Calculations on BaCoIrO6 (barium cobalt iridium oxide) (P312) with r2SCAN meta-GGA yield a ρ_calc of 6.388 g/cm^3, a mean nearest-neighbour distance of 1.952 Å, an a-axis lattice constant of 5.082 Å, a c of 5.630 Å, an average bond length from Ir to its 6 closest atoms of 1.909 Å and an average bond length from Co to its 6 closest atoms of 1.854 Å.
With PET-MAD-S 1.6 (machine-learned potential), we obtain for Na3Ba2CaP2Sb (Amm2) a volume per atom of 28.3 Å³ per atom.
With DFT-LDA, we obtain for MgLaZn (P-62m) a formation enthalpy of -0.24 eV per atom.
Calculations on Hf2RuN3 (hafnium ruthenium nitride) (Immm) with r2SCAN meta-GGA yield a density of states within about 0.2 eV of the Fermi energy of 0.229 states/eV per atom.
With GGA-PBEsol, we obtain for Al4Si4AsP3 (Cm) (remark: doubtful) a static dielectric constant κ of 11.9.
Calculations on 1T-TiS2 (sheared by +3.38% between the [11-20] and [1-100] axes) with DFT-LDA (remark: without LO-TO splitting) yield a highest-frequency Γ mode without LO–TO splitting of 388 cm⁻¹.
Calculations on BaSr3Bi2O (barium strontium bismuth oxide) (Immm) with r2SCAN+rVV10 (remark: doubtful: the cell and its end members may not have kept one structure) yield an alloy formation enthalpy from the I4/mmm parent compounds Ba4Bi2O and Sr4Bi2O of 57.28 meV/atom.
With r2SCAN meta-GGA, we obtain for ZnVN2 (zinc vanadium nitride) (R-3m) (lattice parameters set to MgVN2 values) a mean nearest-neighbour distance of 2.059 Å and an average nearest-neighbor distance at the 6-coordinate Zn site of 2.154 Å.
Calculations on MoSi (P4/nmm) with PET-OMAD-S (machine-learned potential) (remark: without LO-TO splitting) yield a highest-frequency Γ mode without LO–TO splitting of 363 cm⁻¹.
Calculations on BaCu4As2 (barium copper arsenide) (Cmmm) (+1.2% isotropic strain within the (100) plane) with r2SCAN+SOC yield a density of states within about 0.2 eV of the Fermi energy of 0.365 states/eV per atom.
With r2SCAN meta-GGA, we obtain for Mg2CdZnSe4 (Cm) (-1.6% biaxial strain in the (001) plane) a volume per atom of 25.6 Å³ per atom.
Calculations on the Cs-Rb-Sr-Bi compound CsRbSr2Bi2 (P4mm) with LAK yield a formation enthalpy of -0.76 eV per atom.
With GGA-PBEsol, we obtain for the Pt-Au compound PtAu2 (C2/m) (-2.4% axial strain in the [100] direction) (remark: without LO-TO splitting) a highest-frequency Γ mode without LO–TO splitting of 172 cm⁻¹.
Calculations on LuNi2Ge2 (lutetium nickel germanide) (Fmmm) with GGA-PBEsol yield a volume per atom of 15.2 Å³ per atom.
With GGA-PBEsol, we obtain for Sr2ZnTe2F2 (P-4m2) (+3.6% isotropic strain within the (100) plane) a lowest zone-center optical phonon frequency (negative if imaginary) of 56.63 cm⁻¹.
With CHGNet 0.3.0 (machine-learned potential), we obtain for CdHg5Te6 (cadmium mercury telluride) (P3m1) (-0.8% axial strain in the [0001] direction) (remark: without LO-TO splitting) a highest-frequency Γ mode without LO–TO splitting of 115 cm⁻¹.
With SG4, we obtain for the Sc-Ta-Au compound ScTaAu8 (P4/m) a formation enthalpy of -0.32 eV per atom.
With N12, we obtain for Ti2Ga (I4/mmm) a volume per atom of 15.8 Å³ per atom. Measurements on Ti2Ga (P63/mmc) find a volume of 16.15 Å³/atom (diffraction).
With HSE06 hybrid DFT, we obtain for SrLaPd2P2 (strontium lanthanum palladium phosphide) (P-3m1) (remark: without LO-TO splitting) a highest-frequency Γ mode without LO–TO splitting of 278 cm⁻¹.
With GGA-PBEsol, we obtain for BaCaSe2O6 (R-3) a static dielectric constant κ of 11.7.
Calculations on CdO (Fm-3m) with HSE06 hybrid DFT (remark: without LO-TO splitting) yield a highest-frequency Γ mode without LO–TO splitting of 249 cm⁻¹. In experiments on it, the highest zone-centre phonon is 262 cm⁻¹ (rocksalt, infrared measurements).
With GGA-PBEsol, we obtain for InAlP2 (indium aluminum phosphide) (I-42d) (+3% isotropic strain within the (001) plane) a volume per atom of 23.3 Å³ per atom.
Calculations on TiSnPtS6 (R3) (-2.4% biaxial strain in the (0001) plane) with HSEsol+SOC yield a computed minimum direct band gap of 1.903 eV.
Calculations on BaSr3O4 (barium strontium oxide) (Cmmm) with rigid-ion Morse (force field) yield a volume per atom of 17.9 Å³ per atom.